antiperovskite Mn3GaC in Pm-3m, cubic, AFM stacking of FM (111) layers
functional: AM05
net magnetic moment: 0.00 μB/atom
observed: Mn3GaC (Pm-3m): saturation moment per atom = 0.6622 μB (powder, in a saturating field, 4.2 K, high-field magnetisation)